Computed values

Q: What does PET-MAD-S 1.6 (machine-learned potential) give for tetragonal Zn2ScY [P4/mmm]?
A: The Hill shear modulus is 37.20 GPa, the aggregate Young's modulus Y (VRH) is 94.31 GPa, the elastic tensor component C11 is 102.3 GPa, the elastic tensor component C12 is 53.22 GPa, the elastic tensor component C13 is 47.47 GPa and the elastic tensor component C33 is 108.0 GPa.

Q: What does Tersoff (force field) give for tetragonal ordered Si0.125Ge0.875 [P-4m2] (remark: without LO-TO splitting)?
A: The ω_max(Γ) is 433 1/cm.

Task: estimate the r2SCAN result for orthorhombic ZnCu2Sc2 [Immm].
Answer: electron-phonon resistivity at 300 K 34.8 micro-ohm cm

Q: What does PET-OMAD-S (machine-learned potential) give for pyrite-type SnN2?
A: The bulk modulus is 195 GPa.
In the lab, it shows a bulk modulus of 219 GPa.

Q: What does DD-r²SCANH give for orthorhombic Bi6Ca4O13 [Amm2] (at 10 GPa)?
A: The theoretical lowest direct band-gap energy E_dir is 3.412 eV.
As measured, Bi6Ca4O13 (Amm2) at ambient pressure has a band gap of 2.82 eV (powder, diffuse reflectance).

Q: What does PBEsol give for orthorhombic Zn2CdMgO4 [Pmm2]?
A: The me* is 0.16 m₀.

Q: What does mBEEF give for tetragonal GaNi2Pt [P4/mmm]?
A: The atomic volume is 12.2 Å3/atom.

Task: estimate the MACE-MPA-0 (machine-learned potential) result for TiPtAu [I4mm].
Answer: atomic volume 16.5 Å3/atom

Task: estimate the PBEsol result for tetragonal AlMoNb4 [P4/mmm].
Answer: electron-phonon resistivity at 300 K 20.4 micro-ohm cm

Q: What does N12-SX give for cubic ordered Ba0.25Sr0.75O [Pm-3m] (at 2 GPa)?
A: The theoretical lowest direct band-gap energy E_dir is 3.956 eV.

Task: estimate the LDA result for trigonal ordered Hf0.5Ti0.5S2 [P-3m1] (+3.6% biaxial (0001) strain at constant perpendicular cell length).
Answer: theoretical lowest direct band-gap energy E_dir 0.236 eV

Q: What does PBEsol give for Y6C3Se2S [C2/m]?
A: The electronic DOS in a window of about ±0.4 eV centered on the Fermi energy is 0.153 states/eV per atom, the Hill shear modulus is 74.45 GPa, the aggregate Young's modulus Y (VRH) is 181.1 GPa, the largest normal-mode wavenumber at the simulation cell's Brillouin-zone center is 454.9 1/cm, the alloy formation enthalpy from the R-3m parent compounds Y2CS and Y2CSe is 5.214 meV atom⁻¹ and the Poisson's ratio from the Hill-averaged bulk and shear moduli is 0.216.

Q: What does PBEsol give for cubic Pb5Sn3 [P-43m]?
A: The formation energy is 0.22 eV atom⁻¹.

Task: estimate the HSE06 result for NaC [P-62m].
Answer: theoretical lowest direct band-gap energy E_dir 4.513 eV

Task: estimate the r2SCAN result for wurtzite CdS (under uniaxial strain of +1.5% in the [1-100] direction, other dimensions fixed).
Answer: theoretical band-gap energy 1.57 eV
Measurements on unstrained CdS (P63mc) find a band gap of 2.4 eV (295 K).

Q: What does r2SCAN give for hexagonal LiO [P-6m2] (at 8 GPa)?
A: The 300 K lattice thermal conductivity (LTC) transverse to the c axis is 13.31 W/(m K).